{"compound": "orthorhombic potassium trihydrogen selenite", "space_group": "No. 60", "method": "PBE+D3", "lattice constant a [Å]": 16.005, "lattice constant b [Å]": 6.272, "lattice constant c [Å]": 6.384}
{"compound": "AlB2-type vanadium diboride", "space_group": "No. 191", "lab value": "a = 2.998, c = 3.055 Å (C32 (AlB2 type))", "method": "r2SCAN-L", "lattice constant a [Å]": 2.987, "lattice constant c [Å]": 3.029}
{"compound": "orthorhombic yttrium orthoaluminate", "lab value": "a = 5.329, b = 7.37, c = 5.178 Å (single crystal, single-crystal X-ray diffraction, on the paper's own axes)", "method": "vdW-DF2", "lattice constant a [Å]": 5.459, "lattice constant b [Å]": 7.535, "lattice constant c [Å]": 5.284}
{"compound": "CdCl2-type NiCl2", "space_group": "R-3m", "lab value": "a = 3.478, c = 17.41 Å", "method": "BEEF-vdW", "lattice constant a [Å]": 3.533, "lattice constant c [Å]": 18.059}
{"compound": "chalcopyrite magnesium silicon phosphide", "space_group": "No. 122", "lab value": "a = 5.72, c = 10.12 Å (chalcopyrite, 298 K)", "method": "HSE06", "lattice constant a [Å]": 5.716, "lattice constant c [Å]": 10.157}
{"compound": "Na3Sn2ClF6", "space_group": "R-3c", "lab value": "a = 5.741, c = 43.503 Å (296 K, X-ray diffraction)", "method": "rev-vdW-DF2", "lattice constant a [Å]": 5.753, "lattice constant c [Å]": 43.415}
{"compound": "orthorhombic CsGeB3O7", "space_group": "No. 33", "lab value": "a = 9.542, b = 9.823, c = 7.009 Å (293 K, diffraction, on the paper's own axes)", "method": "RPBE", "lattice constant a [Å]": 9.841, "lattice constant b [Å]": 10.764, "lattice constant c [Å]": 7.159}
{"compound": "cubic dysprosium oxide", "lab value": "a = 10.665 Å (cubic C-type (bixbyite))", "method": "BLYP", "lattice constant a [Å]": 10.778}
{"compound": "rhombohedral chromium tribromide", "lab value": "a = 6.308 Å (BiI3 type)", "method": "SCAN", "lattice constant a [Å]": 6.368, "lattice constant c [Å]": 18.954}
{"compound": "Cu2MnAl Heusler alloy", "space_group": "Fm-3m", "lab value": "a = 5.937 Å (L2_1 Heusler)", "method": "rev-vdW-DF2", "lattice constant a [Å]": 5.897}
{"compound": "L12 HfRh3", "lab value": "a = 3.916 Å (Cu3Au type)", "method": "HSE06+D3", "lattice constant a [Å]": 3.854}
{"compound": "beta-cadmium tellurite", "space_group": "No. 62", "lab value": "a = 7.458, b = 14.522, c = 11.046 Å (293 K, diffraction, on the paper's own axes)", "method": "RPBE", "remark": "it relaxed far from the starting structure", "lattice constant a [Å]": 8.027, "lattice constant b [Å]": 14.776, "lattice constant c [Å]": 11.586}
{"compound": "fluorite terbium dioxide", "space_group": "No. 225", "system": "4f electrons treated as valence", "lab value": "a = 5.213 Å (fluorite, 298 K)", "method": "HSEsol", "lattice constant a [Å]": 5.177}
{"compound": "orthorhombic manganese niobate", "space_group": "No. 60", "lab value": "a = 14.424, b = 5.761, c = 5.084 Å (diffraction, on the paper's own axes)", "method": "r2SCAN+U", "lattice constant a [Å]": 14.459, "lattice constant b [Å]": 5.786, "lattice constant c [Å]": 5.080}
{"compound": "monoclinic rhodium silicide", "space_group": "No. 14", "lab value": "a = 4.589, b = 4.573, c = 5.524 Å (powder, on the paper's own axes)", "method": "r2SCANh", "lattice constant a [Å]": 4.557, "lattice constant b [Å]": 4.552, "lattice constant c [Å]": 5.546, "cell angle β [degrees]": 115.31}
{"compound": "cubic Cd4As2Br3", "space_group": "No. 205", "lab value": "a = 12.625 Å (150 K, diffraction)", "method": "revPBE+D3", "lattice constant a [Å]": 12.544}
{"compound": "hexagonal K3SmGa3B12S12I", "space_group": "No. 182", "lab value": "a = 12.921, c = 9.318 Å (293 K, diffraction)", "method": "revTPSS", "lattice constant a [Å]": 13.022, "lattice constant c [Å]": 9.247}
{"compound": "fcc calcium", "lab value": "a = 5.59 Å (fcc, 298 K)", "method": "r2SCAN+rVV10", "lattice constant a [Å]": 5.547}
{"compound": "Co3O4", "space_group": "Fd-3m", "lab value": "a = 8.084 Å (spinel)", "method": "AM05", "lattice constant a [Å]": 7.983}
{"compound": "willemite (zinc silicate)", "lab value": "a = 13.94, c = 9.309 Å (willemite, phenacite type)", "method": "rev-vdW-DF2", "lattice constant a [Å]": 14.030, "lattice constant c [Å]": 9.355}
{"compound": "monoclinic erbium chloride", "space_group": "No. 12", "method": "rVV10", "lattice constant a [Å]": 6.807, "lattice constant b [Å]": 11.736, "lattice constant c [Å]": 6.281, "cell angle β [degrees]": 111.18}
{"compound": "ordoñezite (zinc antimonate)", "lab value": "a = 4.67, c = 9.26 Å (trirutile)", "method": "r2SCANh", "lattice constant a [Å]": 4.666, "lattice constant c [Å]": 9.253}
{"compound": "beta-K2SO4-type barium orthosilicate", "lab value": "a = 7.507, b = 5.811, c = 10.22 Å (powder XRD, on the paper's own axes)", "method": "revPBE", "lattice constant a [Å]": 7.610, "lattice constant b [Å]": 5.925, "lattice constant c [Å]": 10.525}
{"compound": "marokite (CaMn2O4)", "lab value": "a = 3.159, b = 9.996, c = 9.678 Å (300 K, diffraction, on the paper's own axes)", "method": "r2SCAN+rVV10", "lattice constant a [Å]": 3.143, "lattice constant b [Å]": 9.890, "lattice constant c [Å]": 9.649}